First-principles data

[HSE06] hexagonal antiperovskite NaBa3N: calculated band gap E_g = 0.00 eV; vs lab value: band gap = 0 eV (metallic, no gap)
[GW (G0W0 from PBE)] GeSi3 (No. 156), (0001) biaxial strain, ε_∥ = +2.4%, ε_⊥ = 0: calculated band gap E_g = 0.80 eV
[HSE06@PBE] BrF3 (No. 36): calculated band gap E_g = 3.76 eV
[LDA] PbCdS2 (No. 156), under 3 GPa pressure: calculated band gap E_g = 0.93 eV
[PBE0@PBE] MgCdS10 (No. 12): calculated band gap E_g = 2.25 eV
[HSE06] Cu2FeSSe2 (No. 156), +2% [11-20] uniaxial strain: calculated band gap E_g = 0.00 eV
[PBE] Ba4P2FCl (No. 12): calculated band gap E_g = 1.08 eV
[HSE06@PBE] WMoS2Se2 (No. 6): calculated band gap E_g = 1.21 eV; vs lab value: WMoS2Se2 (alloy, P63/mmc): optical gap = 1.74 eV (nanostructure, UV-Vis absorbance)
[r²SCAN] Nb3WO8 (Cmmm), +1.5% biaxial strain in the (100) plane: calculated band gap E_g = 0.00 eV
[LDA] ZrSnS4 (No. 10), -2% [001] uniaxial strain: calculated band gap E_g = 0.00 eV
[rev-vdW-DF2] Sc2Ge2Te5 (No. 164), -1.5% [1-100] uniaxial strain: calculated band gap E_g = 0.52 eV
[BLYP] Sc4InN5 (No. 166), (0001)-plane biaxial strain: -1.6%: calculated band gap E_g = 0.50 eV
[HSE06] AgGeAs (No. 131): calculated band gap E_g = 0.00 eV
[HSE06@PBE] CaGaGeH (No. 156): calculated band gap E_g = 0.96 eV
[PBE] La2MoFePb2 (No. 115): calculated band gap E_g = 0.00 eV
[LDA] cubic BaTiO3, (111)-plane biaxial strain: -1.2%: calculated band gap E_g = 1.58 eV; vs lab value: unstrained BaTiO3 (Pm-3m): band gap = 3.41 eV (thermal gap from high-temperature equilibrium conductivity (above 600 C), conductivity minimum vs PO2)
[GW (G0W0 from PBE)] TlPbI3 (Pm-3m), at 2 GPa: calculated band gap E_g = 1.17 eV; vs lab value: TlPbI3 (Cmcm) at ambient pressure: band gap = 2.25 eV (single crystal)
[HSE06@PBE] CdHgTe2 (No. 1): calculated band gap E_g = 0.74 eV
[PBEsol] Mg4SnSiO8 (No. 10): calculated band gap E_g = 3.28 eV
[PBEsol] TaCrC2 (P4/mmm), at 5 GPa: calculated band gap E_g = 0.00 eV
[PBEsol] Ba3ZrPb2O9 (P-3m1): calculated band gap E_g = 0.96 eV
[GW (G0W0 from LDA)] NaCl-type LiF: calculated band gap E_g = 14.87 eV; vs lab value: band gap = 14.0 eV (approximate value)
[HSE06@PBE] NaSrP (P-62m): calculated band gap E_g = 1.99 eV
[LDA] Pb2SSe (R-3m): calculated band gap E_g = 0.00 eV; vs lab value: PbS0.5Se0.5 (alloy, Fm-3m): band gap = 0.33 eV (300 K)